Crystal, Space group, Case, Method, Remark, Result, experiment
SrMg₂Hg₆, Immm, +3.6% equibiaxial strain in (001), r2SCAN+SOC, -, average DOS within approximately ±0.2 eV of the Fermi level 0.334 states/eV per atom, -
UGeTe, I4/mmm, -, MACE-MPA-0 (machine-learned potential), -, E_form -0.5 eV atom⁻¹, -
In₂BiSe, Imma, -, HSE, -, average DOS within approximately ±0.4 eV of the Fermi level 0.359 states/eV per atom, -
La₂Cu₃ZnSn₄, P4̄m2, +0.75% equibiaxial strain in (001), PET-OMat-S (machine-learned potential), -, "E(ε) − E(0) 0.484 meV per atom; average in-plane normal stress (+ tensile, − compressive) 0.467 GPa", -
CrFCl₂, Immm, +2% equibiaxial strain in (001), SCAN, -, computed energy gap 1.9 eV, -
MgIn₂SiO₆, R3̄, -, MACE-MPA-0 (machine-learned potential), -, frequency of the lowest Γ-point optical mode (negative values denote imaginary frequencies) 96.68 cm⁻¹, -
CoNiCu₃, Fmm2, Fmm2 configuration, EAM (force field), -, bulk elastic modulus 136 GPa, -
FePt2Co, Pmmm, -, rVV10, -, net magnetic moment μ 1.4 μB per atom, -
NaSnF₂Br, P2₁/m, same cell size and shape as NaSnF₂Cl, DFT-LDA, -, electron effective mass m* 0.69 mₑ, -
wurtzite BeTe, P6₃mc, -, r²SCAN, -, volume per atom 23 Å³/atom, -
Hf₂AlN, R3m, -, r²SCAN, -, E_form -1.2 eV atom⁻¹, -
ClF, P2₁/c, -, rev-vdW-DF2, -, computed E_g^dir 1.809 eV, -
B20 CoGe, -, "-3.6% biaxial strain in (001), no Poisson relaxation", PET-OMat-S (machine-learned potential), -, "E(ε) − E(0) 39.66 meV per atom; average in-plane normal stress (+ tensile, − compressive) -15.91 GPa", -
RbVN₂, Fd3̄m, same cell size and shape as CsVN₂, SG4, -, ν_H 0.336; polycrystalline longitudinal sound velocity 6.265 km s⁻¹; aggregate shear-wave velocity V_S 3.115 km s⁻¹; elastic Debye temperature θ_D 398.8 K, -
pyrochlore Lu₂V₂O₇, -, at a pressure of 4 GPa, r²SCAN, -, net magnetic moment μ 0.2 μB per atom, "Lu2V2O7 (pyrochlore, Fd-3m) at ambient pressure: saturation moment per atom = 0.169 μB (4.2 K)"
MnFePtNi, P4mm, -, rSCAN, not the ground state, net magnetic moment μ 2.0 μB per atom, -
C3H3N3S3, P-1, at 2 GPa, HSE06+D3(BJ), -, volume per atom 12 Å³/atom, "C3H3N3S3 (P-1) at ambient pressure: volume = 13.54 Å³/atom (173 K, diffraction)"
ordered Hg₀.₂Zn₀.₈Se₀.₂Te₀.₈, Cm, at a pressure of 1.5 GPa, r²SCAN, -, volume per atom 28 Å³/atom, -
Cd₆S₂Se₃Te, Cm, -1.6% equibiaxial strain in (001), GGA-PBEsol, -, "E(ε) − E(0) 2.773 meV per atom; average in-plane normal stress (+ tensile, − compressive) -0.978 GPa", -
Al₆S₂OSe₆, Imm2, -, HSE, -, computed E_g^dir 3.903 eV, -
Li8SnGeO8, Amm2, -, GGA-PBEsol, -, direction-averaged hole mass m_h (harmonic mean) 1.498 mₑ; median optical transition energy 9.077 eV, -
V₄Cd₅O₁₂, C2/c, -, PBEsol+SOC, -, average DOS within approximately ±0.4 eV of the Fermi level 0.550 states/eV per atom; maximum local spin moment 1.620 μ_B; largest orbital moment magnitude on any atom 0.060 μ_B, -
ordered PtS₁.₆Se₀.₄, P3̄m1, -, HSE06+D3, -, computed E_g^dir 1.565 eV, -
Ta₄Pt₅Pd, P4/mmm, "+4.5% [100] uniaxial strain, lateral dimensions fixed", HISS+SOC, -, computed energy gap 0.0 eV, -
ordered Hf₀.₅Ti₀.₅GeO₄, C2/m, -, GGA-PBEsol, -, shear modulus (VRH average) 119.0 GPa; Young's modulus (Voigt–Reuss–Hill average) 303.7 GPa; ν_H 0.276; polycrystalline longitudinal sound velocity 7.612 km s⁻¹; aggregate shear-wave velocity V_S 4.234 km s⁻¹, -
FeGa4, P4/mmm, -, HSE, -, net magnetic moment μ 0.5 μB per atom, -
Sc₂In₃YN₆, P3m1, -, GGA-PBEsol, -, shear modulus (VRH average) 107.4 GPa; Young's modulus (Voigt–Reuss–Hill average) 270.4 GPa; elastic constant C11 359.2 GPa; elastic constant C12 112.5 GPa; elastic constant C13 99.02 GPa, -
MgTe, Fm-3m, -, r²SCAN, -, median optical transition energy 4.893 eV, -
La₄PtCu₂Pd, Pmm2, -, HSE12s, -, computed energy gap 0.0 eV, -
CoNiPd₄, Amm2, -, r²SCAN, -, volume per atom 14 Å³/atom, -
MoNbV2C3, R3m, -, r²SCAN, -, ρ 7.185 g/cm³; mean distance to the closest neighbouring atom 2.080 Å; length of lattice vector a 2.996 Å; unit-cell edge length c 29.15 Å; average distance from the Mo site to its 3 nearest neighbors 2.084 Å, -
MgAl₂O₄, R3m, uniaxial [112̄0] strain of -3.6%, r²SCAN, -, E(ε) − E(0) 11.94 meV per atom; longitudinal stress in uniaxial tension (+) or compression (−) -11.49 GPa, -